compound  space group  system  theory  calculated smallest direct gap [eV]  measured
ordered Ga0.75Al0.25N  P-43m  -  HSE06@PBE  3.844  Ga0.75Al0.25N (alloy, P63mc): band gap 3.95 eV (film, 106 nm, 300 K, spectroscopic ellipsometry)
ordered MgPb2S2.5Se0.5  P3m1  -  HSE06@PBE  2.220  -
Pb2SnTiO6  P4/mmm  under 12 GPa  GGA-PBEsol  2.441  -
ordered Ge0.5Si0.5O2  Pmn21  -  HSE  4.501  -
HfO2  P42/nmc  (001)-plane biaxial strain: +1.5%  HSE06@PBE  6.374  unstrained HfO2 (phase not stated): smallest direct gap 5.9 eV
B2NP  Cmm2  -  r²SCAN  1.238  -
wurtzite GaAs  P63mc  -  r²SCAN+rVV10  1.035  GaAs (F-43m): band gap 1.4 eV (300 K)
LiGaO2  Pna21  (010)-plane biaxial strain: -0.5%  GGA-PBE  3.197  unstrained LiGaO2 (Pna21): band gap 5.6 eV (powder, optical band gap)
MgZnNF  P-6m2  (0001)-plane biaxial strain: -3%, cell clamped out of plane  HSE  1.042  -
ordered Hf0.5Zr0.5O2  P-4m2  ε = +3% along [110], all other strain components zero  HSE06@PBE  6.095  -
CdSnS2  R-3m  -  PBE0  1.817  -
ordered Hf0.25Zr0.75O2  P-4m2  (001)-plane biaxial strain: +1.5%  GW (G₀W₀@PBEsol)  5.558  -